First-principles data

Task: estimate the r²SCAN result for the (021) surface of CaCu6Ge2 in Cmcm.
Answer: workfunction 3.9 eV

Q: What does r²SCAN give for the orthorhombic Cd2Ca(011) surface in Imma?
A: The workfunction is 3.1 eV.

Q: What does r²SCAN give for the (112) surface of Nb2Mo in I4/mmm?
A: The workfunction is 3.8 eV.

Q: What does r²SCAN give for the (10-12) surface of Hf5Ge3 in P63/mcm?
A: The workfunction is 4.0 eV.

Task: estimate the r²SCAN result for the (11-1) surface of Fe8Co2Ga in C2/m.
Answer: workfunction 3.9 eV

Q: What does r²SCAN give for the (107) surface of Fe2Co3 in I4/mmm?
A: The workfunction is 4.6 eV.

Task: estimate the r²SCAN result for the tetragonal Ga2MgEr2(100) surface in P4/mbm.
Answer: workfunction 3.7 eV

Task: estimate the r²SCAN result for the monoclinic FeSbTe(001) surface in P2_1/c.
Answer: workfunction 4.7 eV

Q: What does r²SCAN give for the orthorhombic Ni2Mn(130) surface in Immm?
A: The workfunction is 4.4 eV.

Task: estimate the r²SCAN result for the tetragonal VNb2(001) surface in I4/mmm.
Answer: workfunction 3.7 eV

Task: estimate the r²SCAN result for the monoclinic Ga7Y2(111) surface in C2/m.
Answer: workfunction 4.1 eV

Q: What does r²SCAN give for the (103) surface of LaGa2Al2 in I4/mmm?
A: The workfunction is 3.9 eV.

Task: estimate the r²SCAN result for the tetragonal CuZrGeSi(111) surface in P4/nmm.
Answer: workfunction 4.4 eV

Q: What does r²SCAN give for the orthorhombic Ga4Sc3(110) surface in Immm?
A: The workfunction is 3.9 eV.

Task: estimate the r²SCAN result for the (331) surface of ScCu2Al in Fm-3m.
Answer: workfunction 3.6 eV

Task: estimate the r²SCAN result for the tetragonal ordered Mn3Ge0.5Si0.5(112) surface in P4/mmm.
Answer: workfunction 4.5 eV

Measurements on Y5Si3 (P63/mcm) find a work function of 3.5 eV.
Task: estimate the r²SCAN result for the hexagonal Y5Si3(11-22) surface in P6_3/mcm.
Answer: workfunction 3.2 eV

Task: estimate the r²SCAN result for the monoclinic Ti5N2(310) surface in C2/c.
Answer: workfunction 3.7 eV

Q: What does r²SCAN give for the hexagonal AlNiLu(10-10) surface in P-62m (no spin)?
A: The workfunction is 3.3 eV.

Q: What does r²SCAN give for the hexagonal ZnHf2N(10-11) surface in P6_3/mmc?
A: The workfunction is 3.8 eV.

Task: estimate the r²SCAN result for the (101) surface of GdCuAs2 in P4/nmm.
Answer: workfunction 4.5 eV

Q: What does r²SCAN give for the orthorhombic Co3FeMn4(100) surface in Immm?
A: The workfunction is 3.7 eV.

Task: estimate the r²SCAN result for the (110) surface of Fe2MnSi in Fm-3m.
Answer: workfunction 4.7 eV

Task: estimate the r²SCAN result for the tetragonal Al5Ni2Zr(101) surface in I4/mmm (no spin).
Answer: workfunction 4.5 eV

Q: What does r²SCAN give for the orthorhombic GaAuCa(201) surface in Pnma?
A: The workfunction is 3.3 eV.

Q: What does r²SCAN give for the (30-31) surface of CaHg3 in P63/mmc?
A: The workfunction is 3.6 eV.

Q: What does r²SCAN give for the trigonal Al2TbGe2(10-12) surface in P-3m1?
A: The workfunction is 4.2 eV.

Task: estimate the r²SCAN result for the rhombohedral Nb2TiC2(0001) surface in R-3m.
Answer: workfunction 4.7 eV

Task: estimate the r²SCAN result for the orthorhombic TiHf2N2(011) surface in Immm.
Answer: workfunction 3.4 eV

Q: What does r2SCAN+rVV10 give for the tetragonal Cu2TeCl(110) surface in I-42d?
A: The workfunction is 5.4 eV.

Task: estimate the r²SCAN result for the (100) surface of TiW4 in C2/m.
Answer: workfunction 3.9 eV

Q: What does r²SCAN give for the cubic TiFe2Si(110) surface in Fm-3m (no spin)?
A: The workfunction is 4.4 eV.